| formula | space group | system | theory | remark | mean atomic volume [Å3/atom] | experiment |
|---|---|---|---|---|---|---|
| BiNbO₁₀Ta₂ | Pm | - | GGA-PBE | - | 14.9 | - |
| AlO₄Ta | P4̄m2 | - | PW91 | - | 10.1 | AlO4Ta (C2/m): volume 11.73 Å³/atom (diffraction) |
| SrCu4As2 | R-3m | -3% biaxial strain in the (0001) plane | r²SCAN | - | 16.2 | unstrained SrCu4As2 (R-3m): volume 17.08 Å³/atom (diffraction) |
| HfO₈Zr₃ | Cmmm | - | PET-OMat-S (machine-learned potential) | - | 11.1 | - |
| AlInSb₂ | Cm | - | PET-OMAD-S+D3(BJ) (machine-learned potential) | - | 30.6 | - |
| MnPd₂ | Pnma | biaxial ε∥ = -2%, (001) plane | GGA-PBEsol | - | 13.9 | - |
| Al₆CuPt₂Ti₃ | Imm2 | biaxial ε∥ = +2%, (010) plane | DFT-LDA | - | 14.8 | - |
| CaSrTi2O6 | Pmm2 | -1.5% biaxial strain in the (001) plane | rigid-ion Morse (force field) | doubtful: it relaxed to a cell whose proportions differ from the given one's by over 8% | 11.6 | - |
| S₃SeSnTi | P3m1 | - | PBE+D3(BJ) | - | 21.4 | - |
| C₂Cd₃Te₂Zn₃ | Cmm2 | biaxial ε∥ = +2.4%, (001) plane | GGA-PBE | - | 21.3 | - |
| TaVS5 | I4mm | - | GGA-PBE | - | 31.8 | - |
| CNbV | P4/nmm | - | r²SCAN | - | 12.2 | - |
| TiSiO4 | Cmmm | +1.6% biaxial strain in the (001) plane | SevenNet-0 (machine-learned potential) | - | 9.5 | - |
| Br₆Cs₃Y | Fm3̄m | - | r²SCAN | - | 46.8 | - |
| GeMoPd | P6̄2m | biaxial ε∥ = -1.5%, (101̄0) plane | PET-OMat-S (machine-learned potential) | - | 15.3 | - |
| LiNaNi₂O₄ | Imma | - | PBE+U | - | 9.4 | - |
| fcc Ta | - | - | GGA-PBEsol | - | 18.2 | Ta (P-421m): volume 18.41 Å³/atom (diffraction) |
| GeN₄SiZn₂ | Pc | biaxial ε∥ = +2.25%, (001) plane | SevenNet-0 (machine-learned potential) | - | 11.5 | - |
| CoFe₇ | Im3̄m | - | PET-OMat-S (machine-learned potential) | - | 11.5 | - |
| TiMoH | Cm | -1.6% biaxial strain in the (100) plane | GGA-PBE | - | 11.3 | - |
| Se₄SnW | P6̄m2 | - | rev-vdW-DF2 | - | 23.1 | - |
| NbO₆RuSr₂ | C2/m | biaxial ε∥ = +0.8%, (001) plane | MACE-MPA-0 (machine-learned potential) | - | 13.2 | - |
| AlAs₄BGa₂ | Pm | - | GGA-PBE | - | 21.0 | - |
| N₂TaW | Imm2 | biaxial ε∥ = +1%, (001) plane | GGA-PBE | - | 10.8 | - |
| Sr2CuO2Br2 | I4/mmm | +0.75% uniaxial strain along [001] | PBE+D3(BJ) | - | 19.4 | unstrained Sr2CuO2Br2 (I4/mmm): volume 19.50 Å³/atom (diffraction) |
| farringtonite (Mg₃O₈P₂) | - | - | SevenNet-0 (machine-learned potential) | - | 12.7 | volume 12.18 Å³/atom (diffraction) |
| Ni₅Pt | Cmmm | uniaxial strain ε = +2% along [001] | MACE-MPA-0 (machine-learned potential) | - | 11.9 | - |
| HfO₁₂Pb₄Sn₂Zr | Amm2 | biaxial ε∥ = -1%, (100) plane | GGA-PBEsol | - | 13.8 | - |
| Si3Ge2Sn | P3m1 | +2.4% biaxial strain in the (10-10) plane | GGA-PBE | - | 25.2 | - |
| KNbO3 | P4mm | +0.75% biaxial strain in the (001) plane | GGA-PBE | - | 13.7 | unstrained KNbO3 (P4mm): volume 12.98 Å³/atom (diffraction) |
| KCdBi | P4/nmm | - | r²SCAN | - | 34.0 | - |
| CdSe₂Sn₂Te | C2 | - | GGA-PBEsol | - | 26.7 | - |